Computed values

Formula, Space group, System, Functional, Remark, Result, experiment
aluminium vanadate, Cmcm, -, AM05, -, E_f -2.71 eV/atom, -
GeNb3C3Sn, R3m, -, PBEsol, without LO-TO splitting, highest Γ-point phonon frequency 620 cm⁻¹, -
zincblende aluminium phosphide, F-43m, +1.2% uniaxial strain along [111], PBEsol, -, lowest q = 0 optical phonon frequency ν_opt (minus sign if imaginary) 428.1 cm⁻¹; ⟨ε∞⟩ 8.337; orientationally averaged refractive index in the long-wavelength limit 2.887; ne − no 0.016, "unstrained AlP (F-43m): electronic permittivity = 7.54; unstrained AlP (zincblende, F-43m): refractive index = 3 (300 K)"
Au2AsPSe8, P1, -, r2SCAN+D3(BJ), -, directionally averaged hole effective mass (harmonic mean) 1.806 m_0; highest Gamma-point phonon wavenumber of the calculated cell 466.1 cm⁻¹; alloy formation enthalpy from the P-1 parent compounds AuPSe4 and AuAsSe4 0.002 meV atom⁻¹, -
B2 RhAl, Pm-3m, -, PBEsol+DMFT, -, long-time d-shell moment in the paramagnet (maximum over sites) 0.032 μB; instantaneous d-shell moment (maximum over sites) 1.120 μB; mass enhancement m*/m 1.072, -
MgSc3Ag2, P4/mmm, -, OFR2, -, E_f -0.19 eV/atom, -
BaCuAs2, Cmcm, -, r2SCAN, -, cell volume per atom 22.8 Å^3/atom, -
Sr2Ca, I4/mmm, -, PBEsol, -, cell volume per atom 47.9 Å^3/atom, -
LiTlCl2, Cmcm, +3% biaxial strain in the (010) plane, HSE06, -, calculated electronic band gap 4.40 eV, -
rocksalt gallium(III) nitride, Fm-3m, -1% biaxial strain in the (111) plane, PBEsol, -, cell volume per atom 9.3 Å^3/atom, unstrained GaN (P63mc): volume = 11.52 Å³/atom (diffraction)
ZrTiTe4, C2/m, +1.2% uniaxial strain along [100], rVV10, without LO-TO splitting, highest Γ-point phonon frequency 227 cm⁻¹, -
Ca4Sn2Te3Se3, C2/m, -, PBEsol, doubtful: it relaxed to a cell whose proportions differ from the given one's by over 8%, "polycrystalline longitudinal sound velocity 4.066 km/s; speed of sound (shear waves, polycrystal) 2.318 km/s; Debye temperature (elastic) 250.7 K", -
Ni2In3, P-3m1, "+1.6% uniaxial strain along [11-20], other dimensions held", LDA (VWN), -, N(E) within ~0.2 eV of EF 0.347 states/eV per atom, -
ordered Sc0.75Al0.25N, I4/mmm, at 10 GPa, TASK, "doubtful: the run may have ended in a false, metastable or unconverged electronic or spin state", calculated minimum direct energy gap 1.118 eV, -
Hf2MnPd, Fm-3m, -, PET-OMat-S (machine-learned potential), -, lowest q = 0 optical phonon frequency ν_opt (minus sign if imaginary) 142.6 cm⁻¹, -
ordered Ga0.2Al0.8P, I-4, -0.5% biaxial strain in the (110) plane, TM, -, strain energy 0.526 meV atom⁻¹; mean in-plane normal stress in the tension-positive convention -0.821 GPa, -
ordered Sc0.5Al0.5N, P-4m2, -, vdW-DF2, -, cell volume per atom 13.2 Å^3/atom, -
CeAg2In, Fm-3m, -, PBEsol, -, lowest q = 0 optical phonon frequency ν_opt (minus sign if imaginary) 91.55 cm⁻¹, -
NaHf2N3, P-3m1, +1% biaxial strain in the (0001) plane, TASK, -, calculated electronic band gap 2.92 eV, -
C4VMo7, P3m1, -, RPA@r2SCAN, -, E_f -0.14 eV/atom, -
tin ditelluride, Fdd2, -, PBEsol, -, cell volume per atom 40.3 Å^3/atom, -
NiSiGe, F-43m, -, optPBE-vdW, -, Debye temperature (elastic) 323.4 K, -
Ca3SnF2, Cmcm, -, PBE0, -, lowest q = 0 optical phonon frequency ν_opt (minus sign if imaginary) 49.99 cm⁻¹, -
TiSnPtS6, P3m1, +5.4% shear strain between [1-100] and [11-20], SG4, -, calculated minimum direct energy gap 0.385 eV, -
ordered Sn3.5Si2.5C, R3m, -, r2SCAN, -, mass per unit volume 5.074 g/cm^3; avg. NN distance rNN 2.378 angstrom; cell length a 3.545 angstrom; c-axis length 89.82 angstrom; mean first-shell distance at the Sn site 3.063 angstrom, -
NaSnBr3, Cmc21, "+1.5% biaxial strain in the (010) plane, other dimensions held", LDA, -, calculated electronic band gap 2.13 eV, -
CsGaPH, P3m1, -, PET-MAD-S 1.6 (machine-learned potential), -, "single-crystal elastic constant C44 27.23 GPa; νH 0.259; polycrystalline longitudinal sound velocity 4.026 km/s; speed of sound (shear waves, polycrystal) 2.298 km/s; Debye temperature (elastic) 267.9 K", -
Cu3Au-type Mn3Ge, -, -, PBEsol, -, cell volume per atom 11.6 Å^3/atom, -
Hf2ZnCd, P4/mmm, on the lattice of Hf2ZnIn, PBEsol, doubtful: two programs disagree under PBEsol, (ρλ)_c 19.91 10⁻¹⁶ Ω m², -
AgAuTlBiCl6, R3, -, r2SCAN, -, effective mass of electrons 0.82 m_0, -
zinc telluride, P6_422, -2.4% uniaxial strain along [1-100], evGW0@r2SCAN, -, calculated electronic band gap 1.49 eV, unstrained ZnTe (F-43m): band gap = 2.26 eV (bulk)
InSb-IV, Cmcm, +1.2% uniaxial strain along [001], PBEsol, -, lowest q = 0 optical phonon frequency ν_opt (minus sign if imaginary) 16.56 cm⁻¹, -